According to MACE-MPA-0 (machine-learned potential), Ca4Ir2Ni2AlGa [C2, No. 5] has a volume of 20.3 A^3/atom.

At the LDA level, Zr2MnZn [P4/mmm] (at 5 GPa) shows a theoretical E_g of 0.00 eV.

According to r2SCAN, Sn3PbO8 [Pm, No. 6] ((001) plane strained biaxially by +2%) has an energy at which optical absorption first reaches 10 per micrometre of 2.523 eV, a 589 nm reflectivity of 18.40 %, a real refractive index (589 nm) of 2.461, a real refractive index (193 nm) of 1.953 and an extinction coefficient k at 193 nm of 0.691.

At the r2SCAN level, Mg2SiSe4 [P-3m1, No. 164] shows a volume of 23.3 A^3/atom.

At the PBEsol level, FeCo9Pd2 [P3m1, No. 156] shows a transverse elastic wave velocity in the polycrystal of 2.913 km s⁻¹ and a Debye characteristic temperature from elastic data of 433.7 K.

According to r2SCAN, Pb4As2O [I4mm] (remark: without LO-TO splitting) has a maximum zone-center phonon frequency (no LO-TO splitting) of 313 cm^-1.

At the PET-OMat-S (machine-learned potential) level, Ag2AuIn [P4/mmm, No. 123] shows a lowest zone-centre optic mode frequency (negative when imaginary) of 61.34 cm^-1.

At the r2SCAN level, Ni7GaAs2 [I4/mmm, No. 139] ((001) plane strained biaxially by +2%) shows a volume of 12.4 A^3/atom.

At the r2SCAN level, NbZrN2 [P-6m2, No. 187] shows a D_calc of 7.797 g/cm^3, a nearest-neighbor distance averaged over all atoms of 2.232 angstrom, a lattice parameter along the a axis of 3.060 angstrom, a cell parameter along the c axis of 5.573 angstrom and a mean Nb-site bond distance (CN = 6) of 2.214 angstrom.

According to LDA, CuAl2Se4 [R-3m, No. 166] has a volume of 22.0 A^3/atom.

At the r2SCAN level, NaIn2Br3 [C2/c, No. 15] (ordered C2 structure with 56% unlike-atom pairs) shows a volume of 32.8 A^3/atom.

At the r2SCAN level, Mg4Ce2PtCu [Amm2, No. 38] shows a density of states within about 0.2 eV of the Fermi energy of 1.018 states/eV per atom, a spin polarization near the Fermi level of 56.62 % and a largest local magnetic moment (spin contribution) of 0.990 Bohr magnetons.

According to r2SCAN, NbMo [Imm2, No. 44] has a lattice parameter along the a axis of 3.217 angstrom, a unit cell dimension b of 4.568 angstrom, a cell parameter along the c axis of 18.18 angstrom, a D_calc of 9.391 g/cm^3, a nearest-neighbor distance averaged over all atoms of 2.748 angstrom and a minimum nearest-neighbour distance for Mo of 2.693 angstrom.

According to r2SCAN, SrCuSeF [P4/nmm, No. 129] (+1.5% biaxial (001) strain at constant perpendicular cell length) has an electron band mass of 0.27 m₀.

According to HSE06, UCuBi2 [P4/nmm, No. 129] (remark: not the ground state; doubtful: it includes the strain energy of another functional's geometry) has a ΔH_f of -0.32 eV per atom.

At the HSE06 level, Hg2Zn5S7 [I-4m2] (-1% biaxial strain in the (001) plane) shows a lattice parameter along the a axis of 3.877 angstrom, a cell parameter along the c axis of 39.81 angstrom, a D_calc of 5.285 g/cm^3, a nearest-neighbor distance averaged over all atoms of 2.392 angstrom, a smallest first-neighbour distance of sulfur of 2.349 angstrom and a longest center-to-vertex distance in the S coordination polyhedron of 2.538 angstrom.

At the HSE06 level, Y3Al5O12 (YAG) [Ia-3d, No. 230] (fixed Y3Fe5O12 cell) shows a theoretical direct band gap of 6.113 eV. Experiment gives unstrained Y3Al5O12 (garnet, Ia-3d) an optical gap of 6.2 eV (approximate, ultraviolet absorption).

According to r2SCAN, W5V3 [Cmmm] has a real refractive index (193 nm) of 1.204.

According to r2SCAN, VMo2S4 [C2/m, No. 12] has a ΔH_f of -0.97 eV per atom.

At the HSE12s level, a two-dimensional (2D) nanosheet of ordered GeS1.5Te0.5 (+1.6% equibiaxial in-plane strain) shows a density of states within about 0.2 eV of the Fermi energy of 0.166 states/eV per atom.

According to PBEsol, U2Pt2Sn [P4/mbm, No. 127] (under +3% shear between [100] and [001]) has a theoretical E_g of 0.00 eV. Experiment gives unstrained U2Pt2Sn (P42/mnm) a band gap of 0 eV (a metal, no gap).

At the MACE-MPA-0 (machine-learned potential) level, Y3Ni4Sn4 [Immm, No. 71] shows a B_0 of 97 GPa.

At the vdW-DF-C09 level, CaCrF6 [Fm-3m, No. 225] shows a volume of 16.7 A^3/atom. Experimentally, CaCrF6 (R-3) has a volume of 14.54 Å³/atom (diffraction).

At the PBEsol level, Y2ScIrGa3Sn2 [Amm2] shows a density of states within about 0.2 eV of the Fermi energy of 0.274 states/eV per atom.